Formula; Symmetry; Method; Average volume per atom [Å³/atom]; lab value
CuAu-ordered Ga2AsP; -; HSE06; 22; -
CuIn8O8; Fm-3m; r2SCAN; 16; -
LiAu2Sb; Pmmn; r2SCAN; 18; -
CaCdZnSb2; No. 156; r2SCAN; 27; -
Na3Li3ZnO4; No. 186; r2SCAN; 11; -
MnFeO3; Ibca; r²SCAN+U; 11; -
Cs2SrGeO4; No. 14; r2SCAN; 20; -
Mg2NbB6; No. 191; r2SCAN; 9; -
La3BeTiS7; No. 173; r2SCAN; 22; -
Sc3ZrN3; No. 8; PBEsol; 13; -
Ti6Si2P; No. 189; r2SCAN; 15; -
MnFe2TiO6; No. 146; r²SCANh; 10; -
Nd3Ni2TaO9; No. 14; r²SCAN+U; 12; -
CuGe2; No. 225; r2SCAN; 17; -
ScCo4In; No. 216; revTPSS; 13; -
Zr3BeB5; No. 155; r2SCAN; 11; -
Ga5As5H5I2BrCl2; No. 31; HSE06+D3; 22; -
NaFeS2; Pna21; r2SCAN; 23; NaFeS2 (I222): volume 22.84 Å³/atom (diffraction)
SiP; No. 188; r²SCAN+rVV10; 21; SiP (Cmc21): volume 20.64 Å³/atom (293 K, diffraction)
Na4NiRuO6; No. 5; r²SCAN+U; 11; -
Na6Cu3Ti2GeO12; No. 12; r²SCAN+U; 10; -
ZrTiRu2Rh2Al2; No. 115; HSE06; 14; -
GeS; No. 63; rev-vdW-DF2; 20; GeS (Pnma): volume 20.48 Å³/atom (diffraction)
LaTe3S; No. 129; r²SCAN+rVV10; 30; -
Sc3B3N; No. 164; r2SCAN; 12; -
TiSi39C40; No. 25; HSE06; 10; -
Li5Cr2V5O12; No. 1; r²SCAN+U; 9; -
CdP2; No. 98; r2SCAN; 22; CdP2 (Pna21): volume 23.07 Å³/atom (diffraction)
RbCuSe; No. 187; r²SCAN+rVV10; 26; -
HfTaN; No. 129; r2SCAN; 14; -
Cu2In2O5; No. 33; r²SCAN+U; 12; volume 11.85 Å³/atom (diffraction)
Y3Au3Bi4; No. 220; r²SCAN+rVV10; 25; -